With r²SCAN, we obtain for the (01-1) surface of CuTi7(CO3)16 (space group P-1) a specific surface energy of 0.72 J m-2.

Calculations on the scandium zirconium nitride Sc3ZrN4 (space group Cmmm) with r²SCAN+rVV10 yield a modulus of rigidity (G) of 178 GPa and a Young's modulus of 425 GPa.

Calculations on SrCu3Al5 (space group Pnma) with r²SCAN yield a cell volume per atom of 16.8 A^3/atom.

Calculations on InCu2BSe4 (space group I-4) with a search for surface states (r²SCAN) yield a computed extension of empty surface states into the gap from the conduction band edge of 0.00 eV, a computed in-gap extent of occupied surface states above the bulk VBM of 0.00 eV and a computed total extent of surface states into the band gap of 0.00 eV.

With the study of adsorption in HSE06+D4 (starting from r²SCAN's structures), we obtain for the (0001) face of BaAl2O7B2 (space group R32) (remark: at this coverage) a HSE06-D4 adsorption energy of OH of 2.41 eV.

With r²SCAN, we obtain for HfCs2As2O8 (space group Pnma) a computed E_gap of 4.31 eV.

Calculations on TmSb (space group Fm-3m) with r²SCAN yield a formation energy from the elements of -1.32 eV/atom.

Calculations on NiWO4 (space group P2/c) with r²SCAN+rVV10 yield a cell volume per atom of 10.5 A^3/atom. Measurements on it find a volume of 10.65 Å³/atom (diffraction).

Calculations on the (111) face of tetragonal Pb2CsCl5 with r²SCAN+rVV10 yield a specific surface energy of 0.34 J m-2.

Calculations on Sb2SiTe4 (space group R3m) with the study of doping limits (r²SCAN+rVV10, against HSE06's band edges) yield a p-type Fermi-level pinning energy above the valence-band maximum of 0.46 eV.

With r²SCAN, we obtain for the (331) face of L21 SnMnCo2 a WF of 4.28 eV.

Calculations on Cd2SiAs4 (space group Pnma) with r²SCAN yield a modulus of rigidity (G) of 23 GPa and a Young's modulus of 60 GPa.

With the study of a defect (r²SCAN, along one configuration coordinate), we obtain for the Ag_{Ga} defect in ordered AgGaSe0.5S1.5 (space group C2) a FWHM of the defect emission band at 300 K of 0.19 eV.

With r²SCAN, we obtain for the lithium ruthenium oxide Li2RuO3 (space group C2/m) a formation energy from the elements of -1.71 eV/atom.

With r²SCAN, we obtain for orthorhombic perovskite PbBaO3 a total magnetic moment per atom of 0.00 μB per atom.

With r²SCAN, we obtain for D022-Ga3Ti (space group I4/mmm) (no spin) a formation energy from the elements of -0.40 eV/atom.

Calculations on the Zr-Ti-Co-Al compound Zr2Ti2Co2Al5 (space group P2/m) with r²SCAN yield a maximum local magnetic moment of 0.85 Bohr magnetons, a saturation magnetization of 0.00 T, an abs((N_↑ − N_↓)/(N_↑ + N_↓)) at E_F of 0.00 % and a FM stabilisation energy against the most favourable competing order of -17 meV per magnetic atom.

Calculations on the magnesium zinc lead arsenide Mg7Zn16PbAs16 (space group C2/m) with B3LYP yield a computed E_gap of 1.07 eV.

Calculations on the chromium titanium tantalum oxide CrTiTaO6 (space group P4_2nm) with r²SCAN yield a formation energy from the elements of -3.00 eV/atom.

With r²SCAN, we obtain for the scandium nickel germanide Sc2Ni2Ge (space group C2/c) a formation energy from the elements of -0.67 eV/atom.

Calculations on the cadmium zirconium bromide CdZrBr6 (space group P-31c) with r²SCAN+rVV10 yield a bulk modulus B of 15 GPa.

With r²SCAN, we obtain for HfZrB4 (space group Pmmm) a specific surface energy of the easiest face in its most favourable termination of 3.01 J m-2 and a Φ (lowest-energy face, lowest-energy termination) of 4.16 eV.

Calculations on the cadmium beryllium telluride CdBeTe2 (space group Pna2_1) with HSE yield a computed direct band gap of 2.70 eV, a crystal density of 5.58 g/cc and an E_compound − E_competing phases of 28 meV/atom.

With r²SCAN, we obtain for the (11-1) face of strontium hafnium vanadium nitride Sr8Hf7VN16 (space group C2/m) (remark: may be polar) a specific surface energy of 1.02 J m-2.